Calculated properties

crystal & method & volume per atom [A^3/atom] & measured \\
\hline
Pd (palladium) & DFT (LDA) & 14.2 & volume = 14.71 Å³/atom (diffraction) \\